Within PBEsol, AlNb₂C (P6₃/mmc) (fixed V₂AlC cell) is found to have an electronic density of states near the Fermi level (within about 0.2 eV) of 0.275 states/eV per atom.

Within PBEsol, CsCl-type MgPd (Pm-3m) is found to have an electronic density of states near the Fermi level (within about 0.2 eV) of 0.450 states/eV per atom, a Fermi-surface average of vF of 7.835 10⁵ m/s, a direction-averaged ωp of 7.591 eV and a product of resistivity and electron mean free path, averaged over directions of 8.049 10⁻¹⁶ Ω m².

InAg₂Hf (Fm3̄m) (fixed HfCu₂In cell) was studied in MS2, where its electronic density of states near the Fermi level (within about 0.2 eV) equals 0.292 states/eV per atom and its Fermi-surface average of vF equals 7.910 10⁵ m/s.

Within r2SCAN, Au₂InSb (P6̄m2) is found to have an electronic density of states near the Fermi level (within about 0.2 eV) of 0.324 states/eV per atom, a Fermi-surface average of vF of 9.660 10⁵ m/s, a direction-averaged ωp of 6.322 eV, a Drude ħω_p (ab-plane component) of 6.609 eV, a bare c-axis plasma frequency ωp,c of 5.704 eV and a product of resistivity and electron mean free path, averaged over directions of 13.23 10⁻¹⁶ Ω m².

LiGa (Fd-3m) was studied in PBEsol (remark: doubtful), where its electronic density of states near the Fermi level (within about 0.2 eV) equals 0.128 states/eV per atom and its direction-averaged ωp equals 2.909 eV.

Within PBEsol, MoVTa₂C₂ (P3m1) is found to have an electronic density of states near the Fermi level (within about 0.2 eV) of 0.411 states/eV per atom, a shear modulus (VRH average) of 133.5 GPa, a Hill Young's modulus EH of 342.5 GPa, a second-order elastic constant C11 of 484.1 GPa, a second-order elastic constant C12 of 163.2 GPa and a second-order elastic constant C13 of 147.1 GPa.

AgRh (P3m1) was studied in LDA, where its electronic density of states near the Fermi level (within about 0.2 eV) equals 1.022 states/eV per atom and its Fermi-surface average of vF equals 3.491 10⁵ m/s.

Within r2SCAN, α-Ti (P63/mmc) (-1.6% biaxial strain in the (0001) plane) is found to have an electronic density of states near the Fermi level (within about 0.2 eV) of 0.890 states/eV per atom, a Fermi-surface average of vF of 3.110 10⁵ m/s, a direction-averaged ωp of 3.843 eV, a Drude ħω_p (ab-plane component) of 3.722 eV, a bare c-axis plasma frequency ωp,c of 4.074 eV and a product of resistivity and electron mean free path, averaged over directions of 12.35 10⁻¹⁶ Ω m². Experiment gives unstrained Ti (P63/mmc) a plasma energy of 2.52 eV (Drude fit by eye to infrared optical constants).

PdNa₂H₂ (I4/mmm) was studied in r2SCAN, where its electronic density of states near the Fermi level (within about 0.2 eV) equals 0.061 states/eV per atom.

Within PW91, hcp Y (P63/mmc) (at 4.5 GPa) is found to have an electronic density of states near the Fermi level (within about 0.2 eV) of 1.885 states/eV per atom and a Fermi-surface average of vF of 2.683 10⁵ m/s.

Within r2SCAN+rVV10+SOC, SnAgCu₂ (P6̄m2) is found to have an electronic density of states near the Fermi level (within about 0.2 eV) of 0.409 states/eV per atom and a Fermi-surface average of vF of 9.176 10⁵ m/s.

TaTiC2 (P-4m2) (on the lattice of TaSiC2) was studied in r2SCAN, where its electronic density of states near the Fermi level (within about 0.2 eV) equals 0.309 states/eV per atom and its Fermi-surface average of vF equals 6.043 10⁵ m/s.

VTi₂CN₂ (I4mm) was studied in PBE, where its electronic density of states near the Fermi level (within about 0.2 eV) equals 0.452 states/eV per atom.

Within LDA, Ni₂Hf (Fd3̄m) (fixed YNi₂ cell) is found to have an electronic density of states near the Fermi level (within about 0.2 eV) of 0.665 states/eV per atom, a shear modulus (VRH average) of 64.36 GPa, a Hill Young's modulus EH of 166.9 GPa, a second-order elastic constant C11 of 217.5 GPa, a second-order elastic constant C12 of 96.93 GPa and a second-order elastic constant C44 of 67.24 GPa.

Within PBEsol, B2 RhAl (Pm-3m) (at 6 GPa) is found to have an electronic density of states near the Fermi level (within about 0.2 eV) of 0.248 states/eV per atom, a Fermi-surface average of vF of 5.935 10⁵ m/s, a direction-averaged ωp of 4.972 eV and a product of resistivity and electron mean free path, averaged over directions of 16.96 10⁻¹⁶ Ω m².

PtMo (Pmma) was studied in revTPSS (remark: doubtful: the average over energy may be far from the value at the Fermi level itself, and can even change the other way), where its electronic density of states near the Fermi level (within about 0.2 eV) equals 0.693 states/eV per atom.